compound & space group & system & method & remark & V/N [Å3/atom] & observed \\
\hline
AgCu & P3m1 & (11$\bar{2}$0) in-plane biaxial strain of -1.5% & PET-OMAD-S (machine-learned potential) & - & 14.0 & - \\
Cd$_{5}$SeTe$_{4}$ & I4/mmm & - & GGA-PBEsol & - & 26.2 & - \\
nevskite (bismuth monoselenide) & - & (0001) in-plane biaxial strain of +0.5% & DFT-LDA & - & 28.3 & unstrained BiSe (Fm-3m): volume = 26.87 Å³/atom (diffraction) \\
B2 RuAl & Pm-3m & at 6 GPa & SCAN & - & 12.7 & RuAl (Pm-3m) at ambient pressure: volume = 13.39 Å³/atom (diffraction) \\
MgCd$_{3}$Cu$_{2}$O$_{6}$ & P3m1 & - & PET-OMat-S (machine-learned potential) & - & 14.0 & - \\
Ta$_{7}$WC$_{6}$Si$_{2}$ & Cm & uniaxially strained by +0.8% along [001] & MACE-MPA-0 (machine-learned potential) & - & 12.6 & - \\
In$_{2}$GaSb$_{2}$Bi & Imm2 & uniaxially strained by -3% along [001] & GGA-PBEsol & - & 33.4 & - \\
Sr$_{2}$Zr$_{2}$O$_{3}$S$_{3}$ & Pmmm & - & GGA-PBE & - & 19.9 & - \\
Pb$_{2}$ZrSnO$_{6}$ & R3m & 2.5 GPa & DFT-LDA & - & 13.6 & - \\
Pb4SnSe5 & I4/mmm & - & PET-OMAD-S (machine-learned potential) & - & 28.0 & - \\
HfSn$_{3}$O$_{8}$ & Cmmm & 4.5 GPa & r²SCAN & - & 10.7 & - \\
Sc$_{3}$GaN$_{4}$ & C2/m & 6 GPa & PET-OMat-S (machine-learned potential) & - & 10.8 & - \\
GeSi7C8 & R3m & - & r²SCAN+rVV10 & - & 10.5 & - \\
GaAlAsBi & R3m & (11$\bar{2}$0) in-plane biaxial strain of -0.5% & GGA-PBE & - & 28.3 & - \\
ZrCo$_{6}$Ge$_{3}$Si$_{3}$ & P$\bar{6}$m2 & uniaxially strained by -0.8% along [1$\bar{1}$00] & DFT-LDA & - & 11.9 & - \\
ZrAu4 & Pnma & - & GGA-PBE & - & 18.4 & - \\
Pt2Pd2GeSi3 & Pm & -4.5% biaxial strain in the (001) plane & DFT-LDA & - & 14.2 & - \\
ScInN2 & R-3m & -2% biaxial strain in the (0001) plane & GGA-PBE & - & 12.0 & - \\
Ba$_{2}$ScTaO$_{6}$ & P4/mmm & (001) in-plane biaxial strain of -3.6% & GGA-PBE & - & 13.7 & - \\
Ta$_{4}$CN$_{3}$ & R$\bar{3}$m & - & GGA-PBEsol & - & 10.7 & - \\
CoNiAl & F-43m & - & SevenNet-0 (machine-learned potential) & - & 13.7 & - \\
stannite CFTS & - & uniaxially strained by +3% along [110] & GGA-PBE & - & 20.4 & unstrained Cu2FeSnS4 (I-42m): volume = 19.91 Å³/atom (diffraction) \\
GeBiSbS$_{4}$ & R3m & - & DFT-LDA & - & 22.1 & - \\
MgZnO$_{2}$ & I4$_{1}$/amd & uniaxially strained by -0.5% along [100] & PBEsol+D3 & - & 9.4 & - \\
Ti$_{2}$SiGe & Pmmm & uniaxially strained by +0.8% along [100] & MACE-MPA-0 (machine-learned potential) & - & 15.5 & - \\
AgCuMn2Sb2 & P-4m2 & -0.75% biaxial strain in the (001) plane & MACE-MPA-0 (machine-learned potential) & - & 18.6 & - \\
Fe7Ru & P-6m2 & at 8 GPa & PET-OMat-S (machine-learned potential) & - & 10.4 & - \\
Ba3SeTe2 & P-6m2 & P-6m2 order with 38% unlike pairs & PET-OMat-S (machine-learned potential) & - & 42.1 & - \\
RuWO$_{5}$ & I4mm & 1.5 GPa & GGA-PBEsol & - & 16.5 & - \\
MoSSe & P6$_{3}$mc & - & GFN1-xTB (tight binding) & doubtful: it relaxed to a cell whose proportions differ from the given one's by over 8% & 18.9 & - \\
Ge$_{15}$C & Amm2 & - & GGA-PBE & - & 22.2 & - \\
Cd$_{3}$Hg$_{3}$S$_{5}$Se & Cm & - & DFT-LDA & - & 25.1 & - \\